A15 Ti<sub>3</sub>Au, biaxially strained by -2% in the (001) plane by r2SCAN meta-GGA => volume 16.0 Å³/atom; vs observed: unstrained Ti3Au (Pm-3n): volume = 16.54 Å³/atom (diffraction)
HfTiO<sub>4</sub> [#30], biaxially strained by -1.2% in the (001) plane by DFT (PBEsol) => hole mass (harmonic mean over directions) 1.232 m_e, energy relative to the unstrained cell 3.521 meV/atom, mean in-plane stress, positive in tension -4.186 GPa
MgTiHg<sub>6</sub> [#187] by PET-OMat-S (machine-learned potential) => shear modulus (Hill average) 13.62 GPa, Young's modulus (Hill average) 37.58 GPa, elastic constant C11 68.03 GPa, elastic constant C12 44.45 GPa, elastic constant C13 40.41 GPa, elastic constant C33 81.72 GPa
AlGaAs<sub>2</sub> [#31] by GFN1-xTB (tight binding) => volume 22.8 Å³/atom
AlCu [P4/mmm], +1.5% biaxial strain in the (001) plane by DFT (PBEsol) => lowest optical phonon at the zone centre (negative if imaginary) 232.4 cm⁻¹
Ti<sub>4</sub>SiPd [#187], keeping the Ru<sub>4</sub>SiPd lattice by WC => theoretical band gap 0.00 eV
Mn<sub>4</sub>GaAlB<sub>4</sub> [#65] by WC => density of states within about 0.2 eV of the Fermi level 0.603 states/eV per atom, spin polarisation near the Fermi level 21.55 %, largest spin moment on one atom 0.292 μB
SnO [#31], +2.25% shear deformation between [001] and [100] by PBE+D3(BJ) => theoretical band gap 1.26 eV; vs observed: unstrained SnO (P4/nmm): band gap = 0.7 eV